compound, space group, system, expt., functional, remark, result
CsK5P2, "P3m1, no. 156", keeping the RbK5P2 lattice, -, HSE06 hybrid DFT, -, theoretical smallest direct gap 0.960 eV; hole mass (harmonic mean over directions) 1.954 m_e
carbon diselenide, "P42/mnm, no. 136", at 2 gigapascals, -, HSE06+D3, -, mean electron effective mass 0.70 m_e
Sr2Co4CuSb3, "P-4m2, no. 115", -, -, DFT (PBEsol), -, net magnetic moment 0.0 μB/atom
In5AlN3Sb3, "P3m1, no. 156", -, -, DFT (PBEsol), -, volume 22 Å³/atom
MnRu4Si3, "I4/mmm, no. 139", keeping the MnRu4Ge3 lattice, -, PBEsol+DMFT, -, largest lasting moment of a d shell in the paramagnet 3.469 μB; largest instantaneous moment of a d shell 3.654 μB
CdZn2S3, "P3m1, no. 156", -, -, GW (G0W0 from PBE), -, theoretical smallest direct gap 2.424 eV
CoPt2, "I41/amd, no. 141", ferromagnetic (110) sheets with alternating magnetization, -, optPBE-vdW, -, net magnetic moment 0.0 μB/atom
Ag2HgGeS4, "I-42m, no. 121", -, -, evGW@r2SCAN, -, theoretical smallest direct gap 1.247 eV
CoPd2PtNi4, "P4/mmm, no. 123", -, -, r2SCAN meta-GGA, -, net magnetic moment 0.8 μB/atom
K2LiAg3V2O8, "P-4, no. 81", "ε_biax = +2% in the (001) plane, all other strains zero", -, DFT (PBEsol), -, mean electron effective mass 0.89 m_e
Rb2ZnS2, "Ibam, no. 72", -, -, DFT (PBEsol), -, mean electron effective mass 0.27 m_e
Y5NiTe4, "I4/m, no. 87", -, -, vdW-DF3-opt2, -, volume 28 Å³/atom
KNaTa2O6, Amm2, "+3% biaxial strain in the (100) plane, other dimensions held", -, DFT (PBEsol), -, "energy relative to the unstrained cell 24.52 meV/atom; mean in-plane stress, positive in tension 9.063 GPa"
OsSn2, "I4/mcm, no. 140", "ε_[100] = +1.5%, uniaxial", -, DFT (PBEsol), -, "density of states within about 0.2 eV of the Fermi level 0.833 states/eV per atom; energy relative to the unstrained cell 2.727 meV/atom; uniaxial stress, positive in tension 2.676 GPa"
V6WPd, "Pmmm, no. 47", -, -, DFT (PBEsol), -, volume 13 Å³/atom
NaCuH2S2, "Pm, no. 6", -, -, PBE0, -, theoretical smallest direct gap 3.689 eV
TiRuNi3In3, "Amm2, no. 38", -, -, WC, doubtful: it includes the strain energy of another functional's geometry, formation energy -0.2 eV/atom
NbW4Mo5, "P4/mmm, no. 123", -, -, WC, -, theoretical band gap 0.0 eV
Ti3NiS6, R-3, +1.5% uniaxial strain along [1-100], "unstrained Ti3NiS6 (R-3): a = 5.88, c = 16.98 Å (diffraction)", r2SCAN meta-GGA, -, lattice constant a 5.945 Å; lattice constant c 16.88 Å; density 3.841 g/cm³; mean distance to the nearest neighbour 2.389 Å; shortest distance from Ni to its first shell of neighbours 2.361 Å; longest distance from Ni to its first shell of neighbours 2.393 Å
TaFe2Al, P4/mmm, on the lattice of VFe2Al, -, HSE06 hybrid DFT, -, density of states within about 0.2 eV of the Fermi level 0.122 states/eV per atom
Pd7Al3, "C2/m, no. 12", -, -, DFT (PBEsol), -, formation energy -0.8 eV/atom
americium oxychloride, -, sheet, -, PBEsol+U, -, ionization energy 6.2 eV
Cd3Zn5S6Se2, "P3m1, no. 156", -, -, PET-MAD-S 1.6 (machine-learned potential), -, formation energy -0.9 eV/atom
Ag2CuInS4, Ama2, -, -, HSE06 hybrid DFT, -, density of states within about 0.4 eV of the Fermi level 0.516 states/eV per atom